{"compound": "barium bismuthate", "space_group": "Pm-3m", "method": "mBEEF", "cell volume per atom [Å³/atom]": 16.8, "experiment": "BaBiO3 (C2/m): volume 16.51 Å³/atom (diffraction)"}
{"compound": "LaZnSbS", "space_group": "R-3m", "method": "MACE-MPA-0 (machine-learned potential)", "remark": "without LO-TO splitting", "highest Γ-point phonon frequency [1/cm]": 231}
{"compound": "BeCd4Te5", "space_group": "I-4", "method": "PBEsol", "cell volume per atom [Å³/atom]": 31.3}
{"compound": "praseodymium oxysulfide", "space_group": "P-3m1", "method": "r²SCAN", "net spin moment [μB/atom]": 0.80}
{"compound": "CoNi3Ge2", "space_group": "P4mm", "system": "+0.8% (001) biaxial strain", "method": "r²SCAN", "density of electronic states g(E) within roughly 0.2 eV on either side of the Fermi level [states/eV per atom]": 0.654, "E_strain [meV per atom]": 1.147, "mean in-plane stress (negative in compression) [GPa]": 1.972}
{"compound": "TiZrN2", "space_group": "C2/m", "method": "PBEsol", "cell volume per atom [Å³/atom]": 10.6}
{"compound": "K2Au", "space_group": "P6/mmm", "method": "AM05", "cell volume per atom [Å³/atom]": 31.3}
{"compound": "C10ZnMn2O10", "space_group": "P-1", "method": "rVV10", "orientationally averaged effective hole mass (harmonic average) [m₀]": 4.574, "G_Hill [GPa]": 6.42, "VRH Young's modulus [GPa]": 16.41, "Poisson's ratio (Hill)": 0.278}
{"compound": "CdMoF6", "space_group": "P6_3/mmc", "method": "r2SCAN+rVV10", "remark": "doubtful: it includes the strain energy of another functional's geometry", "formation energy from the elements [eV/atom]": -2.30}
{"compound": "Ti4NbCu3", "space_group": "P4/mmm", "method": "PBEsol", "formation energy from the elements [eV/atom]": -0.02}
{"compound": "CdHgZn2S4", "space_group": "P1", "method": "LDA", "remark": "doubtful: it includes the strain energy of another functional's geometry", "formation energy from the elements [eV/atom]": -0.67}
{"compound": "SnSi4O9", "space_group": "C2", "system": "at 4.5 GPa", "method": "evGW0@r2SCAN", "theoretical direct gap E_g,dir [eV]": 5.553}
{"compound": "Gd2CuPtAl8Ge4", "space_group": "C2/m", "method": "HSEsol", "theoretical band gap [eV]": 0.00}
{"compound": "Hf2ZrNi4Si4", "space_group": "Immm", "system": "under uniaxial strain of +2% in the [001] direction, other dimensions fixed", "method": "HSE06", "theoretical band gap [eV]": 0.00}
{"compound": "Pd3Au2Ga2", "space_group": "C2/m", "system": "-1% uniaxial strain along [001]", "method": "PBEsol", "remark": "doubtful: the cells may differ in a second way, such as a distortion that only some of them made, so their differences needn't come from the stated change", "cell volume per atom [Å³/atom]": 15.7}
{"compound": "NbW3SSe7", "space_group": "P3m1", "system": "under 1.5 GPa", "method": "r2SCAN+D3(BJ)", "lattice parameter along the a axis [Å]": 3.303, "cell parameter along the c axis [Å]": 25.30, "mass density [g/cm^3]": 8.540, "mean nearest-neighbour distance [Å]": 2.520, "distance from niobium to the closest atom in its first coordination shell [Å]": 2.561, "distance from Nb to its farthest first-shell neighbor [Å]": 2.562}